Calculated properties

We ran r²SCAN+D3(BJ) on hexagonal CuNb2Zn3 in P6_3/mmc, #194 and found that its density of electronic states g(E) within roughly 0.4 eV on either side of the Fermi level is 0.792 states/eV per atom.
In experiments on undoped Bi2Se2Te (alloy, R-3m), the band gap is 0.25 eV (ARPES at 10-80 K). We ran r2SCAN on Pt incorporated on the Bi sublattice in tetradymite-type Bi2Se2Te (1 in every 14 substituted) and found that its calculated width of the largest electronic gap close to E_F is 0.641 eV and its calculated highest occupied to lowest unoccupied eigenvalue gap is 0.000 eV.
We ran HSE06 on H incorporated on the O sublattice (next to 1 Mo) in copper(II) molybdate-III (1 in every 16 substituted) (remark: not the ground state; doubtful: it includes the strain energy of another functional's geometry) and found that its substitutional energy is 3.07 eV.
We ran r2SCAN on orthorhombic Al7NiTi4 in Immm, #71 and found that its density of electronic states g(E) within roughly 0.4 eV on either side of the Fermi level is 0.510 states/eV per atom.
When S incorporated on the Te sublattice (next to 4 Hg) in tetragonal CdHgSeTe in P-4m2, #115 (1 in every 8 substituted) is calculated with r2SCAN, the substitutional energy is -0.03 eV.
When orthorhombic As3Cu4Hf4PSi2Sn2 in Fmm2, #42 is calculated with PBEsol, the heat of formation is -0.51 eV/atom.
When L12 AlPt3 is calculated with r²SCAN+rVV10, the density of electronic states g(E) within roughly 0.4 eV on either side of the Fermi level is 0.571 states/eV per atom.
We ran PET-OMAD-S (machine-learned potential) on a (001)-oriented monoclinic N3Sr2V surface in C2/c, #15 (6.1 Å thick layer) and found that its γ_surf is 1.00 J m⁻².